Formula	Space group	Case	expt.	Functional	Remark	Result
L21 AlMn<sub>2</sub>V	-	-	saturation moment per atom 0.4575 μB (polycrystal, 5 K, SQUID VSM magnetisation)	DFT (LDA)	doubtful	magnetic moment 0.49 μB/atom
macedonite (lead titanate)	-	biaxial ε<sub>∥</sub> = +1%, (110) plane	unstrained PbTiO3 (P4mm): volume 12.62 Å³/atom (298 K, diffraction)	PET-MAD-S 1.6 (machine-learned potential)	-	volume 13.3 Å³/atom
Cu<sub>6</sub>B<sub>2</sub>C<sub>3</sub>O<sub>3</sub>	Pmm2	-	-	DFT (LDA)	-	density of states within about 0.4 eV of the Fermi level 0.302 states/eV per atom
Ta<sub>2</sub>AgLiO<sub>6</sub>	R32	-	-	DFT-PBE	-	electron effective mass 0.61 m_e
ordered W<sub>0.5</sub>Mo<sub>0.5</sub>S<sub>2</sub>	R3m	under biaxial strain of +3% in the (0001) plane, other dimensions fixed	-	DFT (LDA)	-	electron effective mass 0.59 m_e
MoW<sub>2</sub>O<sub>9</sub>	Cmmm	-	-	DFT-PBE	without LO-TO splitting	highest zone-center phonon 973 cm-1
palladium diarsenide	I4/mmm	biaxial ε<sub>∥</sub> = -1.2%, (001) plane	-	vdW-DF-cx	-	theoretical band gap 0.00 eV
Sn<sub>2</sub>HfGeO<sub>8</sub>	Pm	-	-	DFT-PBEsol	-	electron effective mass 0.32 m_e
ordered AlP<sub>0.5</sub>As<sub>0.5</sub>	R3m	-	-	DFT-PBEsol	-	lowest optical phonon at the zone centre (negative if imaginary) 85.95 cm⁻¹
wurtzite indium arsenide	P6<sub>3</sub>mc	-	InAs (F-43m): volume 27.79 Å³/atom (diffraction)	DFT-PBE	-	volume 29.5 Å³/atom
TiAsCl	P3m1	-	-	DFT (LDA)	-	volume 19.5 Å³/atom
alpha-Ti<sub>3</sub>C<sub>2</sub>Al	-	-	-	PET-MAD-S 1.6 (machine-learned potential)	-	volume 12.8 Å³/atom
face-centered cubic copper	-	-	C44 75.4 GPa (at room temperature, by averaging published measurements, on single crystals), Poisson's ratio 0.34 (fcc, 293 K), longitudinal speed of sound 4800 m/s (ultrasound), transverse speed of sound 2.326 km/s (fcc, resonant ultrasound spectroscopy), Debye temperature 330 K (single crystal, from elastic constants, from literature single-crystal elastic constants)	DFT-PBEsol	-	elastic constant C44 92.15 GPa; Poisson's ratio (Hill average) 0.341; longitudinal speed of sound in a polycrystal 5.123 km/s; transverse speed of sound in a polycrystal 2.515 km/s; elastic Debye temperature 374.2 K
vanadium disulfide	-	two-dimensional crystal	-	DFT-PBEsol	doubtful	density of states within about 0.2 eV of the Fermi level 0.751 states/eV per atom; largest spin moment on one atom 0.113 μB
WPI	P-6m2	-	-	DFT-PBE	-	density of states within about 0.2 eV of the Fermi level 0.653 states/eV per atom
Rb2ClBr	P4/mmm	+3% biaxial strain in the (001) plane	-	DFT-PBE	-	static dielectric constant 13.6
Pb<sub>2</sub>Ca	P6<sub>3</sub>/mmc	biaxial ε<sub>∥</sub> = -3%, (0001) plane	-	DFT-r2SCAN	-	volume 32.8 Å³/atom
ordered Ge<sub>1.5</sub>Sn<sub>1.5</sub>N<sub>4</sub>	R3	-	-	PET-OMAD-S (machine-learned potential)	-	elastic constant C44 50.01 GPa; Poisson's ratio (Hill average) 0.321; Vickers hardness (empirical estimate) 7.833 GPa; longitudinal speed of sound in a polycrystal 5.627 km/s; transverse speed of sound in a polycrystal 2.887 km/s; elastic Debye temperature 408.6 K
ordered Cd<sub>0.5</sub>Zn<sub>0.5</sub>S	P-4m2	-	-	DFT-PBEsol	-	lattice constant a 3.932 Å; lattice constant c 5.657 Å; density 4.592 g/cm³; mean distance to the nearest neighbour 2.382 Å; shortest distance from Zn to its first shell of neighbours 2.340 Å; longest distance from Zn to its first shell of neighbours 2.340 Å
Ti<sub>5</sub>C<sub>2</sub>N<sub>3</sub>	R-3m	-	Ti5C2N3 (alloy, Fm-3m): Poisson's ratio 0.212 (298 K, sound velocity)	MACE-MPA-0 (machine-learned potential)	-	elastic constant C44 207.9 GPa; Poisson's ratio (Hill average) 0.214; longitudinal speed of sound in a polycrystal 10.22 km/s; transverse speed of sound in a polycrystal 6.164 km/s; elastic Debye temperature 948.8 K
RuVSi	F-43m	-	-	DFT-r2SCAN	-	volume 15.3 Å³/atom
FeTeSe	Pmn2<sub>1</sub>	-0.75% axial strain in the [010] direction	-	DFT-PBEsol	-	energy relative to the unstrained cell 0.583 meV/atom; uniaxial stress, positive in tension -1.330 GPa
germanium disulfide	Ibam	biaxial ε<sub>∥</sub> = +1.2%, (001) plane	unstrained GeS2 (phase not stated): band gap 3.4 eV	r2SCAN+D3(BJ)	-	theoretical band gap 2.28 eV
hcp manganese	P6<sub>3</sub>/mmc	-	-	DFT-PBEsol	-	density of states at the Fermi level 1.377 states/eV per atom; mean Fermi velocity 3.199 10⁵ m/s; energy relative to the P4132 structure -4.53 meV/atom
Si<sub>2</sub>CGe	Pmn2<sub>1</sub>	shear strain of +2.4% between the [001] and [010] directions	-	DFT-PBEsol	-	density of states within about 0.2 eV of the Fermi level 0.135 states/eV per atom; energy relative to the unstrained cell 2.923 meV/atom; shear stress 2.616 GPa
WTaS<sub>2</sub>Se<sub>2</sub>	P3m1	-	-	PBE+D3(BJ)	-	lattice constant a 3.290 Å; lattice constant c 12.35 Å; density 8.416 g/cm³; mean distance to the nearest neighbour 2.480 Å; shortest distance from S to its first shell of neighbours 2.426 Å; longest distance from S to its first shell of neighbours 2.451 Å
cubic perovskite calcium hafnate	-	P = 9 GPa	-	GW (G0W0@LDA)	-	theoretical smallest direct gap 6.216 eV
CuAlO2	P4mm	-	CuAlO2 (rhombohedral delafossite, R-3m): highest zone-centre phonon 767.2 cm⁻¹ (Raman spectroscopy)	MACE-MPA-0 (machine-learned potential)	without LO-TO splitting	highest zone-center phonon 718 cm-1
Rb3NaMg4F12	Im-3m	-	-	DFT-PBE	doubtful	hole mass (harmonic mean over directions) 2.663 m_e
α-quartz silica	P3<sub>2</sub>21	-1.2% axial strain in the [0001] direction	-	SevenNet-0+D3(BJ) (machine-learned potential)	-	energy relative to the unstrained cell 0.543 meV/atom; uniaxial stress, positive in tension -1.152 GPa
B<sub>5</sub>AsSb<sub>4</sub>	R3m	-	-	DFT-PBEsol	-	density 5.988 g/cm³; mean distance to the nearest neighbour 2.201 Å; lattice constant a 3.643 Å; lattice constant c 44.60 Å; mean distance from the B site to its 4 nearest neighbours 2.231 Å
ordered Zr<sub>0.4</sub>Ti<sub>0.6</sub>N	R-3m	P = 1.5 GPa	-	DFT-PBEsol	-	density of states within about 0.2 eV of the Fermi level 0.388 states/eV per atom